Simulation summary

PET-OMat-S+D3(BJ) (machine-learned potential) run on AgAuI2 (P3m1) finished: volume = 30 Å³/atom
DFT-PBE run on AlInO3 (R3c) finished: volume = 11 Å³/atom
DFT-PBEsol run on TiSSe, 2D form finished: mean distance to the nearest neighbour = 2.459 Å, height between the outermost atoms = 3.110 Å, lattice constant a = 3.360 Å, mean distance from the Ti site to its 6 nearest neighbours = 2.488 Å
PET-MAD-S 1.6 (machine-learned potential) run on GeSi7 (Pmm2), at 2 gigapascals finished: volume = 20 Å³/atom
MS2 run on SrBeTiPb2 (P4/nmm) finished: spin polarisation near the Fermi level = 11.64 %
DFT-r2SCAN run on simple cubic Sb finished: volume = 29 Å³/atom; vs expt.: volume = 31.55 Å³/atom (diffraction)
PBE+U run on Ca2NiNbO6 (P21/m) finished: volume = 12 Å³/atom
DFT-r2SCAN run on pyrite-type CuS2, -3% strain along [111], no Poisson relaxation finished: density of states within about 0.4 eV of the Fermi level = 0.489 states/eV per atom, uniaxial stress, positive in tension = -4.939 GPa
DFT-PBEsol run on Sr2ScTaO6 (P4/mmm) finished: mean electron effective mass = 0.42 m_e
DFT-PBEsol run on inverse Heusler Mn2CoAl (F-43m), biaxially strained by +0.8% in the (001) plane (remark: doubtful) finished: net magnetic moment = 0.5 μB/atom; vs expt.: Mn2CoAl (F-43m): net moment = 0.482 μB/atom (on a polycrystal)
PET-OMat-S (machine-learned potential) run on CaAuAs (P63/mmc) finished: volume = 23 Å³/atom
LAK run on La2ScTiO6 (P4/mmm), at 8 gigapascals (remark: doubtful) finished: largest spin moment on one atom = 0.399 μB
DFT-PBE run on Mg3Zn5O8 (Pm), uniaxial [001] strain of +2% finished: calculated band gap = 1.5 eV
DFT-PBE run on Mg3ZnO4 (C2/c) finished: density = 4.314 g/cm³, mean distance to the nearest neighbour = 2.123 Å, lattice constant a = 10.45 Å, lattice constant b = 6.039 Å, lattice constant c = 5.234 Å, β of the conventional cell = 109.5 °
DFT-PBEsol run on ZnGeCSe (I212121), biaxially strained by +3% in the (100) plane finished: calculated band gap = 0.2 eV
MACE-MPA-0 (machine-learned potential) run on zinc blende HgTe, uniaxial [110] strain of +0.8% finished: energy relative to the unstrained cell = 0.298 meV/atom, uniaxial stress, positive in tension = 0.322 GPa
DFT-PBE run on MnMg2In (Fm-3m) finished: elastic constant C12 = 47.29 GPa, elastic constant C44 = 39.43 GPa, largest spin moment on one atom = 3.725 μB, Poisson's ratio (Hill average) = 0.376
PET-OMAD-S (machine-learned potential) run on Ge7Si (P3m1), uniaxial [11-20] strain of -2.25% finished: volume = 22 Å³/atom
DFT-PBE run on FePtNi6 (P4/mmm), uniaxial [001] strain of +0.75% finished: lattice constant a = 3.596 Å, lattice constant c = 7.228 Å, density = 10.71 g/cm³, mean distance to the nearest neighbour = 2.507 Å, shortest distance from Fe to its first shell of neighbours = 2.495 Å, longest distance from Fe to its first shell of neighbours = 2.543 Å
PET-OMat-S (machine-learned potential) run on Y4Ga3BN8 (Pm) finished: volume = 15 Å³/atom
DFT (LDA) run on NbWMoS6 (Cm), +3% biaxial strain in the (010) plane, other dimensions held finished: density of states within about 0.2 eV of the Fermi level = 0.300 states/eV per atom
DFT-r2SCAN run on KMnV2O7 (P2/c) finished: largest spin moment on one atom = 3.710 μB
DFT-r2SCAN run on Cd3Zn2O5 (R-3m), uniaxial [0001] strain of -1% finished: calculated band gap = 0.5 eV; vs expt.: Cd0.6Zn0.4O (alloy, Fm-3m): optical gap = 3.0 eV (film, Transmission and reflection)
PET-OMat-S (machine-learned potential) run on Sc2CS (P3m1) finished: volume = 20 Å³/atom
DFT-PBEsol run on La2NiMnS6 (Fm-3m), at 2.5 gigapascals finished: lattice constant a = 8.960 Å, density = 5.391 g/cm³, mean distance to the nearest neighbour = 2.415 Å, shortest distance from Ni to its first shell of neighbours = 2.222 Å, longest distance from Ni to its first shell of neighbours = 2.222 Å, change in volume = -2.352 %
DFT (LDA) run on CsSb2Se6 (Fd-3m) finished: density of states within about 0.4 eV of the Fermi level = 0.566 states/eV per atom
PBEsol+D3(BJ) run on cubic GaAs, under biaxial strain of +1.5% in the (110) plane, other dimensions fixed finished: energy relative to the unstrained cell = 4.949 meV/atom, mean in-plane stress, positive in tension = 2.529 GPa
DFT-r2SCAN run on PtFe2 (P-3m1) finished: density of states within about 0.2 eV of the Fermi level = 0.777 states/eV per atom, mean Fermi velocity = 3.924 10⁵ m/s, spin polarisation near the Fermi level = -60.22 %, largest spin moment on one atom = 3.020 μB
DFT-PBE run on Nb3TiN4 (P-6m2), biaxially strained by -3% in the (0001) plane finished: volume = 10 Å³/atom
DFT-PBEsol run on Sr3SbCl3 (Pm-3m) finished: mean electron effective mass = 0.41 m_e
DFT-PBE run on MgZn5O6 (Cm) finished: mean electron effective mass = 0.18 m_e
rVV10 run on HfPdSe4 (P2/m) finished: volume = 24 Å³/atom